{"compound": "La₄Ge₄O₅N₆", "space_group": "P2₁3, cubic", "method": "GGA-PBEsol", "atomic volume [A^3/atom]": 15.2}
{"compound": "Al₂BaLi₂O₂N₂", "space_group": "P4/m, tetragonal", "method": "r²SCAN", "atomic volume [A^3/atom]": 11.6}
{"compound": "Pt4Si", "space_group": "Cmmm", "method": "r²SCAN", "atomic volume [A^3/atom]": 15.4}
{"compound": "Sn₂PtO₆", "space_group": "P4₂/mnm, tetragonal", "method": "r2SCAN+rVV10", "atomic volume [A^3/atom]": 11.6}
{"compound": "In₂Zn₁₅O₁₈", "space_group": "Amm2, orthorhombic", "method": "r²SCAN", "atomic volume [A^3/atom]": 11.9}
{"compound": "Sn₈AuCs₇I₈O₄₈", "space_group": "C2, monoclinic", "method": "r²SCAN", "atomic volume [A^3/atom]": 18.2}
{"compound": "ScHf₂Ge₄VSe₁₂", "space_group": "C2, monoclinic", "method": "r2SCAN+rVV10", "atomic volume [A^3/atom]": 24.6}
{"compound": "Ni4Zn3Ga", "space_group": "I4/mmm", "method": "GGA-PBEsol", "atomic volume [A^3/atom]": 11.6}
{"compound": "BeF₂", "space_group": "P1̄, triclinic", "method": "r2SCAN+rVV10", "atomic volume [A^3/atom]": 13.8, "expt.": "BeF2 (P6222): volume 12.43 Å³/atom (diffraction)"}
{"compound": "Cs7Ca2H11", "space_group": "I4/mmm", "method": "r2SCAN+rVV10", "atomic volume [A^3/atom]": 25.4}
{"compound": "CaTe", "space_group": "P6₃/mmc, hexagonal", "method": "r²SCAN", "atomic volume [A^3/atom]": 32.8, "expt.": "CaTe (Fm-3m): volume 31.93 Å³/atom (diffraction)"}
{"compound": "In₅Zr₂Te₂", "space_group": "I4/mmm, tetragonal", "system": "spin polarization neglected", "method": "r2SCAN+rVV10", "atomic volume [A^3/atom]": 25.2}
{"compound": "Pt₄Ni₂Co₃", "space_group": "C2/m, monoclinic", "method": "r²SCAN", "atomic volume [A^3/atom]": 13.1}
{"compound": "V₁₁Sc₃C₁₂", "space_group": "R3̄, rhombohedral", "method": "r²SCAN", "atomic volume [A^3/atom]": 10.3}
{"compound": "Li4Cu2SbAsS8", "space_group": "P-4", "method": "r²SCAN", "atomic volume [A^3/atom]": 20.2}
{"compound": "CsNbTeO6", "space_group": "P312", "method": "HSE", "atomic volume [A^3/atom]": 18.3}
{"compound": "ZnNiLi₂Sb₂", "space_group": "Pna2₁, orthorhombic", "method": "r²SCAN", "atomic volume [A^3/atom]": 18.3}
{"compound": "Ir₂Cr₃KS₈", "space_group": "C2/m, monoclinic", "method": "r²SCAN", "atomic volume [A^3/atom]": 18.9}
{"compound": "MnSi", "space_group": "P4/mmm, tetragonal", "method": "r²SCAN", "atomic volume [A^3/atom]": 11.1, "expt.": "MnSi (P213): volume 11.82 Å³/atom (diffraction)"}
{"compound": "beta-Ag2Te", "space_group": "P21/c", "method": "r2SCAN+rVV10", "atomic volume [A^3/atom]": 23.1, "expt.": "volume 22.56 Å³/atom (297 K, diffraction)"}
{"compound": "AgCu₅Ca₄", "space_group": "C2/m, monoclinic", "method": "r²SCAN", "atomic volume [A^3/atom]": 20.5}
{"compound": "Hf₉Si₈N₁₆", "space_group": "C2/m, monoclinic", "method": "GGA-PBEsol", "atomic volume [A^3/atom]": 12.4}
{"compound": "VAl₂Te₄", "space_group": "P3̄m1, trigonal", "method": "r2SCAN+rVV10", "atomic volume [A^3/atom]": 29.9}
{"compound": "ZrHf₃RbN₅", "space_group": "R3m, rhombohedral", "method": "r²SCAN", "atomic volume [A^3/atom]": 13.4}
{"compound": "Ti₃Ac₄O₁₂", "space_group": "I4/mmm, tetragonal", "method": "r²SCAN", "atomic volume [A^3/atom]": 13.7}
{"compound": "CaGeWO₆", "space_group": "Pna2₁, orthorhombic", "method": "r²SCAN", "atomic volume [A^3/atom]": 11.3}
{"compound": "Ga₂MgSiN₄", "space_group": "I4̄2m, tetragonal", "method": "r²SCAN", "atomic volume [A^3/atom]": 10.9}
{"compound": "PaCu₂₄As₇S₃₂", "space_group": "P4̄2m, tetragonal", "method": "r2SCANh", "atomic volume [A^3/atom]": 18.4}
{"compound": "BiHSe₂O₆", "space_group": "Cmc2₁, orthorhombic", "method": "r2SCAN+D4", "atomic volume [A^3/atom]": 16.7}
{"compound": "Ni₇BeSe₁₅S", "space_group": "Cm, monoclinic", "method": "r²SCAN", "atomic volume [A^3/atom]": 18.4}
{"compound": "Al₁₁Ni₄Co₅", "space_group": "R3̄m, rhombohedral", "method": "r²SCAN", "atomic volume [A^3/atom]": 12.4}
{"compound": "Ta₁₂Au₂N₁₁", "space_group": "P6₃/mmc, hexagonal", "method": "r²SCAN", "atomic volume [A^3/atom]": 11.6}